compound  space group  system  functional  result  measured
Ni$_2$VSi  I4/mmm  -  DFT-r2SCAN  formation energy per atom -0.38 eV/atom  -
Mn$_3$Ni$_6$Tl  I4/mmm  -  r2SCAN+rVV10  magnetic moment per atom 0.00 Bohr magnetons per atom  -
CsInBr$_3$  P$\bar{3}$m1  -  r2SCAN+rVV10  formation energy per atom -1.38 eV/atom  -
Cu$_3$ZnAsO$_8$  R$\bar{3}$m  -  DFT-r2SCAN  volume 10.4 Å^3/atom  -
Li$_2$Mn$_3$CuP$_3$  P4/nmm  -  DFT-r2SCAN  ρ 3.94 g cm⁻³; energy relative to the most stable decomposition products 5 meV atom⁻¹; energy of cohesion 3.62 eV/atom  -
Ba$_2$Fe$_2$Al$_2$H$_{13}$  P312  -  DFT-r2SCAN  volume 10.0 Å^3/atom  -
TiTc2O6  C2/m  -  DFT-r2SCAN  largest local moment 1.04 Bohr magnetons; energy gain of the FM state over the most stable alternative spin configuration -138 meV per magnetic atom  -
Li$_2$EuGeS$_4$  I$\bar{4}$2m  -  DFT-PBE  magnetic moment per atom 0.00 Bohr magnetons per atom  -
Cs$_2$PdPt$_2$Se$_4$  Fmmm  -  r2SCAN+rVV10  volume 28.4 Å^3/atom  -
CsCuS  Cmcm  -  DFT-PBE  volume 38.9 Å^3/atom  -
Cu2WO4  Fmm2  -  DD-r2SCANH with spin-orbit coupling  calculated E$_g$ 0.98 eV  Cu2WO4 (P1): band gap 1.97 eV (powder, diffuse reflectance)
CsSeO$_3$  P2$_1$/m  -  DFT-r2SCAN  volume 23.8 Å^3/atom  -
La$_2$PtSn$_6$  Cmmm  -  DFT-r2SCAN  magnetic moment per atom 0.00 Bohr magnetons per atom  -
Th$_2$PuO$_6$  P$\bar{3}$m1  -  DFT-r2SCAN  largest local moment 3.64 Bohr magnetons; magnetisation μ$_{0M}$ 0.00 T  -
Na$_4$Ca$_5$Mn$_2$Te$_9$  C2/m  -  DFT-r2SCAN  ρ 4.21 g cm⁻³; energy of cohesion 3.48 eV/atom  -
Cu2CoCrO4  P-3m1  -  r2SCAN+U  ρ 6.07 g cm⁻³; energy relative to the most stable decomposition products 14 meV atom⁻¹  -
H$_2$O  I4$_1$/amd  -  r2SCAN+rVV10  calculated E$_g$ 6.16 eV  H2O (ice, P63/mmc): optical gap 7.4 eV (ultraviolet absorption edge)
Ge2SeS  Pmc21  -  DFT-HSE06  calculated minimum direct band gap 0.63 eV  Ge2SeS (alloy, Pnma): smallest direct gap 1.38 eV (polarised absorption and photoreflectance)
NaCl-type ThSe  -  spin-restricted  DFT-r2SCAN  volume 26.2 Å^3/atom  ThSe (Fm-3m): volume 25.35 Å³/atom (diffraction)
NpRh$_2$GaSi  P4/nmm  -  DFT-r2SCAN  magnetic moment per atom 0.00 Bohr magnetons per atom  -
ZnFe$_3$O$_6$  R3  -  r2SCAN+U  ρ 5.44 g cm⁻³; energy relative to the most stable decomposition products 73 meV atom⁻¹  -
Na$_3$Si$_5$B$_3$O$_{16}$  P6$_3$  -  DFT-r2SCAN  optical dielectric constant calculated with r2SCAN 2.48  -
Rb2Mn5S6  Cm  -  DFT-r2SCAN  volume 25.8 Å^3/atom  -
Mn$_4$Ni$_4$SnAs$_3$  I$\bar{4}$2m  -  DFT-r2SCAN  ρ 7.25 g cm⁻³; energy of cohesion 3.97 eV/atom; total density of states (TDOS) at E$_F$ 0.34 per eV per atom  -